Calculated properties

r²SCAN run on Hf3P4Sb2Sr3 (P-1) finished: density = 6.425 g/cc, mean NN distance = 2.769 Å, lattice parameter a = 6.988 Å, length of lattice vector b = 7.023 Å, cell length c = 7.432 Å, mean Sr-site bond distance (CN = 6) = 3.124 Å
r²SCAN run on LaN2Sc (Cmmm) finished: density = 5.813 g/cc, mean NN distance = 2.303 Å, lattice parameter a = 4.956 Å, length of lattice vector b = 14.72 Å, cell length c = 4.978 Å, mean La-site bond distance (CN = 6) = 2.538 Å
r²SCAN run on CaIO6Tl (P312) finished: density = 6.107 g/cc, mean NN distance = 1.988 Å, lattice parameter a = 5.474 Å, cell length c = 4.896 Å, mean Ca-site bond distance (CN = 6) = 2.410 Å
r²SCAN run on Ba4N3F (Pm-3m) finished: density = 5.655 g/cc, mean NN distance = 2.819 Å, lattice parameter a = 5.638 Å, mean N-site bond distance (CN = 6) = 2.819 Å
GGA-PBEsol run on Na4Zn (I4/mmm) finished: density = 1.733 g/cc, mean NN distance = 3.286 Å, lattice parameter a = 3.532 Å, cell length c = 24.17 Å, average distance from the Na site to its first coordination shell = 3.573 Å
r²SCAN run on Ga3In5Sb8 (R3m) finished: density = 5.553 g/cc, mean NN distance = 2.741 Å, lattice parameter a = 4.526 Å, cell length c = 88.85 Å, mean Sb-site bond distance (CN = 4) = 2.775 Å
r2SCAN+D3(BJ) run on Hf3TeS2H3Br3 (Cm) finished: density = 7.012 g/cc, mean NN distance = 2.363 Å, lattice parameter a = 6.159 Å, length of lattice vector b = 10.67 Å, cell length c = 7.270 Å, lattice parameter β (conventional cell) = 105.9 degrees
GGA-PBEsol run on MoPtRhTa (Pmmm) finished: density = 15.84 g/cc, mean NN distance = 2.751 Å, lattice parameter a = 3.886 Å, length of lattice vector b = 3.897 Å, cell length c = 3.979 Å, mean Rh-site bond distance (CN = 12) = 2.772 Å
HSE06+D3 run on MgGa2Se4 (R-3m) finished: density = 4.690 g/cc, mean NN distance = 2.407 Å, lattice parameter a = 3.886 Å, cell length c = 38.95 Å, mean Ga-site bond distance (CN = 4) = 2.442 Å [expt.: a = 3.95, c = 38.893 Å]
r²SCAN run on Ge2Al3GaO8 (P1) finished: density = 3.594 g/cc, mean NN distance = 1.772 Å, lattice parameter a = 4.992 Å, length of lattice vector b = 5.415 Å, cell length c = 8.147 Å, average distance between Ga and its 4 nearest neighbours = 1.841 Å
r2SCAN+rVV10 run on WTlOIBr3 (Cm) finished: density = 6.734 g/cc, mean NN distance = 2.484 Å, lattice parameter a = 13.30 Å, length of lattice vector b = 3.785 Å, cell length c = 7.965 Å, lattice parameter β (conventional cell) = 108.5 degrees
HSE run on half-Heusler GePtTi (F-43m), under uniaxial strain of -1% in the [001] direction finished: density = 10.07 g/cc, mean NN distance = 2.566 Å, d_min(Pt–first shell) = 2.566 Å, maximum first-shell Pt–neighbour separation r_max = 2.566 Å, strain averaged over the two transverse directions = 0.376 %
r²SCAN run on AgK2LiO2 (I4/mmm) finished: density = 3.188 g/cc, mean NN distance = 2.143 Å, lattice parameter a = 5.578 Å, cell length c = 7.534 Å, mean Li-site bond distance (CN = 2) = 1.755 Å
HSE06+D3 run on bismuth thiobromide (BiSBr) (P21/m) finished: density = 5.559 g/cc, mean NN distance = 2.774 Å, lattice parameter a = 6.969 Å, length of lattice vector b = 4.082 Å, cell length c = 7.269 Å, lattice parameter β (conventional cell) = 112.0 degrees [expt.: BiSBr (Pnma): density 6.83 g/cm³ (298 K, X-ray)]
GGA-PBEsol run on InTe2Y (Amm2) finished: density = 6.886 g/cc, mean NN distance = 2.977 Å, lattice parameter a = 4.490 Å, length of lattice vector b = 4.232 Å, cell length c = 11.65 Å, mean In-site bond distance (CN = 7) = 3.072 Å
r²SCAN run on Fe4HfSi3 (P4/mmm) finished: density = 8.873 g/cc, mean NN distance = 2.424 Å, lattice parameter a = 3.990 Å, cell length c = 5.715 Å, mean Hf-site bond distance (CN = 8) = 2.519 Å